Sc-Pt-Co compound ScPt2Co in P4/mmm; r2SCAN meta-GGA; DOS near E_F (about ±0.2 eV) 0.475 states/eV per atom; mean Fermi speed 4.055 10⁵ m/s; DOS spin polarization near E_F -64.21 %; maximum local spin moment 1.873 μB
Y-Pt-Sn compound Y3Pt3Sn in Cmcm; GGA-PBEsol; DOS near E_F (about ±0.4 eV) 0.644 states/eV per atom; arithmetic mean of the Voigt and Reuss shear moduli 24.35 GPa; Young's modulus (Voigt–Reuss–Hill average) 67.94 GPa; ν_VRH 0.395; longitudinal acoustic velocity (polycrystalline average) 3.640 km/s; shear sound speed (polycrystalline) 1.517 km/s
TaNbN (tantalum niobium nitride) in P4/nmm; DFT-LDA; DOS near E_F (about ±0.2 eV) 0.581 states/eV per atom
LiNbO3-type LiO3Ta, under +1.12% shear between [0001] and [11-20]; GGA-PBEsol; calculated energy gap 3.67 eV; vs expt.: unstrained LiO3Ta (R3c): band gap 4.7 eV
Hg2Zn5S7 (mercury zinc sulfide) in I-4m2, (001) in-plane biaxial strain of -2%; HSE06 hybrid DFT; unit-cell edge length a 3.838 Å; c-axis length 40.29 Å; crystal density 5.330 g/cc; average nearest-neighbor distance ⟨d_NN⟩ 2.386 Å; minimum distance from S to its nearest neighbors 2.342 Å; maximum first-shell S–neighbour separation r_max 2.535 Å
HgAsSb in P3m1, +1% biaxial strain in the (0001) plane; HSE06 hybrid DFT; volume per atom 26.5 Å^3/atom
ClRhTe in C2/m, under +2.4% shear between [001] and [010]; r²SCAN+rVV10; orientationally averaged effective hole mass (harmonic average) 1.335 m_e
Pt3AgNi4 in P2/m; GGA-PBEsol; average distance from the Ni site to its 12 nearest neighbors 2.609 Å
HfN2SiZr4 in P-6m2, at the lattice parameters of Ti4HfSiN2; SevenNet-0 (machine-learned potential); arithmetic mean of the Voigt and Reuss shear moduli 29.04 GPa; Young's modulus (Voigt–Reuss–Hill average) 83.58 GPa; single-crystal elastic constant C11 259.1 GPa; single-crystal elastic constant C12 222.2 GPa; single-crystal elastic constant C13 209.4 GPa; single-crystal elastic constant C33 261.2 GPa
Sr2AuBiO6 (strontium gold bismuth oxide) in C2/m; HSE06 hybrid DFT; volume per atom 15.1 Å^3/atom
NbSnS2Se2 in P-3m1; r²SCAN-L; DOS near E_F (about ±0.2 eV) 0.378 states/eV per atom
YMn2SnSi in I4mm, +2% uniaxial strain along [110]; MVS; DOS near E_F (about ±0.4 eV) 0.585 states/eV per atom; maximum local spin moment 3.259 μB
H4MnO2Cl2 in C2/m, -1.5% uniaxial strain along [001]; r2SCAN meta-GGA (remark: not the ground state); maximum local spin moment 4.551 μB; strain energy per atom 0.521 meV per atom; applied uniaxial stress (σ > 0 for tension) -0.622 GPa
Mn-Rh-Al compound MnRh2Al in P4/mmm; PBEsol+SOC; magnetization M 1.02 μ_B/atom
NiCl2 (nickel chloride) in P2_1/c, at the lattice parameters of PdCl2; r²SCAN+rVV10; arithmetic mean of the Voigt and Reuss shear moduli 12.90 GPa; Young's modulus (Voigt–Reuss–Hill average) 30.42 GPa; ν_VRH 0.179
Bi2ClS4Y in C2/m, at a pressure of 1.5 GPa; r2SCAN meta-GGA; electron effective mass m* 0.27 m_e
Mg2MnSe3 (magnesium manganese selenide) in Imm2; PET-OMat-S (machine-learned potential); bulk elastic modulus 45 GPa
In-La-Pt compound In2LaPt in Cmcm; HSE06 hybrid DFT; DOS near E_F (about ±0.2 eV) 0.464 states/eV per atom
Rh-Pb compound RhPb2 in Fm-3m; PET-OMat-S (machine-learned potential); formation enthalpy -0.01 eV atom⁻¹
RbKNaSb (rubidium potassium sodium antimonide) in P6_3mc; GGA-PBEsol; unit-cell edge length a 5.631 Å; c-axis length 11.24 Å; crystal density 2.898 g/cc; average nearest-neighbor distance ⟨d_NN⟩ 3.465 Å
CdPb5Se3Te3 in P3m1, (11-20) in-plane biaxial strain of -1.5%; HSE06 hybrid DFT; calculated energy gap 0.94 eV
Mo4IrCoSi2 (molybdenum iridium cobalt silicide) in P-4m2; r2SCAN meta-GGA; crystal density 10.28 g/cc; average nearest-neighbor distance ⟨d_NN⟩ 2.609 Å; unit-cell edge length a 4.282 Å; c-axis length 6.086 Å; mean first-shell distance at the Mo site 2.773 Å
MgS in P63mc, started as P63mc; r2SCAN meta-GGA; bulk elastic modulus 61 GPa; vs expt.: MgS (Fm-3m): bulk modulus 78.9 GPa (powder, high-pressure equation of state)
Zr3MoC4 (zirconium molybdenum carbide) in I4/mmm; r2SCAN meta-GGA; single-crystal elastic constant C33 524.5 GPa; single-crystal elastic constant C44 165.8 GPa; ν_VRH 0.210; longitudinal acoustic velocity (polycrystalline average) 8.402 km/s; shear sound speed (polycrystalline) 5.091 km/s; elastic Debye temperature θ_D 726.5 K